Simulation summary

Formula, Symmetry, Case, experiment, Functional, Remark, Cell volume per atom [A^3/atom]
CoIrHfSc, No. 216, +2% (110) biaxial strain, -, MACE-MPA-0 (machine-learned potential), -, 17
AgCa2LiCl6, No. 146, -, -, N12, -, 24
Ge2O3, No. 62, -, -, rev-vdW-DF2, -, 12
Ga3SbAs2, No. 119, -, -, r2SCAN, -, 25
TiSe2, R-3m, -, TiSe2 (P-3m1): volume = 21.80 Å³/atom (diffraction), r²SCAN+rVV10, -, 22
AgCaAsS4, No. 82, ordered I-4 structure with 78% unlike-atom pairs, -, r2SCAN, -, 26
HgMg5Se4Te2, P3m1, -, -, PET-OMat-S (machine-learned potential), -, 30
In2ZrSe3, P21/m, -1.2% biaxial strain in the (010) plane, -, r²SCAN+rVV10, -, 27
Sn4Se5Te3, P3m1, -, -, r²SCAN+D3(BJ), -, 27
silane (SiH4), No. 15, pressure: 4 GPa, -, rev-vdW-DF2, doubtful: two programs disagree under rev-vdW-DF2, 9
MgAu2SiS2TeSe, Cc, -, -, r2SCAN, -, 25
ZrAl2BaO6, No. 155, -, -, r²SCAN+rVV10, -, 11
Ga3Ni4Mg, No. 166, -, -, PET-OMat-S (machine-learned potential), -, 13
Ta2Ni12AlGa, I4/mmm, -, -, PET-OMat-S (machine-learned potential), -, 12
InPd6Gd2, No. 164, uniaxial strain ε = +0.75% along [0001], -, r2SCAN, -, 19
neon (Ne), No. 229, +3% (001) biaxial strain, -, LDA, -, 14
Cu2Ag2Pt3, No. 107, -, -, SevenNet-0 (machine-learned potential), -, 15
rutile manganese dioxide, -, +0.75% (001) biaxial strain, unstrained MnO2 (P42/mnm): volume = 9.25 Å³/atom (diffraction), PBEsol, -, 9
SnMgLi2S4, No. 82, -, -, PBEsol, -, 22
Gd2CN2O2, P-3m1, +0.8% biaxial strain in the (0001) plane, -, PBEsol, -, 14
Ni2Co4WMo, No. 65, +2.4% (010) biaxial strain, -, r²SCAN+rVV10, -, 11
ZnNiPt3, No. 63, FM, -, PBEsol, -, 14
Zn2Cd3Te4Se, No. 8, -, -, PBEsol, -, 30
TiZr3Sb2As2, No. 156, ordered P3m1 structure with 20% unlike-atom pairs, -, PET-MAD-S 1.6 (machine-learned potential), -, 22